CrOsO4 (P2/c) by r²SCAN+U => G-modulus 109 GPa, Young's modulus 281 GPa
InBi2NaSe4 (R-3m) by r²SCAN+rVV10 => K_0 42 GPa
Mn3BaS4 (I-42d) by r²SCAN => magnetic moment per atom 0.62 μ_B/atom
Ru5Fe3Ba2K2As4P4 (Cmm2) by GGA-PBEsol => enthalpy of formation -0.63 eV atom⁻¹
Pd2RhNi2 (R-3m) by r²SCAN (remark: the magnetic order is undecided) => magnetic moment per atom 0.62 μ_B/atom
half-Heusler PtYSb by r²SCAN+rVV10 => theoretical energy band gap 0.55 eV; vs lab value: band gap = 0.16 eV (high-temperature resistivity)
MgScCF (P6_3mc) by r²SCAN => K_0 102 GPa
In2CuSi2N5 (Pbcn) by r²SCAN => volume per atom 12.4 Å³ per atom
MnF3 (I41/a) by r²SCAN+U => volume per atom 17.5 Å³ per atom; vs lab value: MnF3 (C2/c): volume = 12.55 Å³/atom (diffraction)
In2SbTe5 (P1) by r²SCAN+rVV10 => crystallographic density D_x 5.80 g/cm3, formation energy ΔE_cp relative to the most competing phases 28 meV per atom, cohesive energy (E_coh) 2.85 eV atom⁻¹, DOS(E_F) 0.05 per eV per atom
CaCuNiTe3 (P1) by r²SCAN => enthalpy of formation -0.65 eV atom⁻¹
Nb2VS4 (Pbcm) by r²SCAN+rVV10 => crystallographic density D_x 5.08 g/cm3, formation energy ΔE_cp relative to the most competing phases -8 meV per atom, cohesive energy (E_coh) 5.79 eV atom⁻¹